ThRh2 (Fd-3m) / SevenNet-0 (machine-learned potential) / formation energy -0.85 eV atom⁻¹
K2TiTeO6 (Amm2) / SevenNet-0 (machine-learned potential) (remark: without LO-TO splitting) / highest-frequency Γ mode without LO–TO splitting 683 1/cm
GaAlNAs (P3m1) / DFT-LDA / volume per atom 15.8 A^3/atom
Sr2HfPbO6 (Fm-3m) / GGA-PBEsol / bulk modulus 150 GPa
Sr3Ni4Ga4 (I-43m) / GGA-PBE / net spin moment 0.00 Bohr magnetons per atom
GaSbSeTe2, sheet / PET-OMat-S (machine-learned potential) / lowest optical phonon frequency at Γ (imaginary shown as negative) -26.54 1/cm
Au2CuSn3 (P63/mcm) / PET-MAD-S 1.6 (machine-learned potential) / VRH shear modulus G 15.09 GPa / Young's modulus E in the Hill approximation 42.66 GPa / c11 94.51 GPa / c12 82.62 GPa / c13 59.54 GPa / c33 149.2 GPa
B2 RuTi (Pm-3m) / rev-vdW-DF2 / volume per atom 14.5 A^3/atom [expt.: volume = 14.42 Å³/atom (diffraction)]
Pd2Pb (P63/mmc) / GGA-PBE / formation energy -0.12 eV atom⁻¹
NiAgIn (P63/mmc) / GGA-PBE / DOS near E_F (about ±0.2 eV) 0.530 states/eV per atom
InGaAlN3 (Cm), Cm order with 57% unlike pairs / MACE-MPA-0 (machine-learned potential) / relative energy vs. the Cm ordering with 71% heteroatomic pairs 4.188 meV per atom
Hf4Ga3Al (Pmmm) / MACE-MPA-0 (machine-learned potential) / VRH shear modulus G 57.14 GPa / Young's modulus E in the Hill approximation 145.9 GPa
ordered In0.5Al0.5P (P3m1), +1% [1-100] uniaxial strain / HSE06@PBE / theoretical energy gap 1.72 eV [expt.: In0.5Al0.5P (zincblende random alloy, F-43m): smallest direct gap = 2.6 eV (film, low-temperature optical absorption)]
Ga6PAs5 (P3m1), (10-10) in-plane biaxial strain of +2.4% / r²SCAN / CBM effective mass 0.05 m₀
Zn2GaAl3O8 (Cm) / DFT-LDA (remark: doubtful) / m_h* (harmonic average over directions) 1.504 m₀
β-silicon carbide / PBEsol0 / theoretical energy gap 2.94 eV [expt.: band gap = 2.4 eV (3C, 300 K)]
ordered Hf0.8Zr0.2O2 (C2/m), under an applied pressure of 5 GPa / GGA-PBEsol / volume per atom 10.4 A^3/atom
Ga2Al2Sb3As (R3m) / GGA-PBE / VRH shear modulus G 28.18 GPa / Young's modulus E in the Hill approximation 71.02 GPa / c11 89.50 GPa / c12 32.75 GPa / c13 24.90 GPa / c33 99.83 GPa
HfSiC2 (P63mc) / AM05 / theoretical E_g^dir 1.009 eV
MgZn4S3Se2 (R3m), -2.4% biaxial strain in the (0001) plane / vdW-DF-cx / m_h* (harmonic average over directions) 0.370 m₀ / E(ε) − E(0) 9.688 meV per atom / average in-plane stress (tensile positive) -3.031 GPa
BiGaO3 (I4/mcm) / GGA-PBE (remark: doubtful) / m_h* (harmonic average over directions) 1.516 m₀
RuIrNi (P3m1) / GGA-PBE / DOS near E_F (about ±0.2 eV) 1.399 states/eV per atom / mean carrier speed at the Fermi energy 3.602 10⁵ m/s / spin polarisation near the Fermi level -5.92 % / Drude ħω_p (rms average over x, y and z) 6.914 eV / ω_p (basal plane) 7.421 eV / bare c-axis plasma frequency ω_p,c 5.770 eV
YGe2SbTe5 (P3m1), under an applied pressure of 4 GPa / GGA-PBE / m_h* (harmonic average over directions) 0.069 m₀
Zr2Mo3C3Sn2 (P3m1), in the Ge2Mo3C3Sn2 lattice / rev-vdW-DF2 / mean NN distance 2.272 Å / first-shell ⟨d⟩ at the Zr site 2.837 Å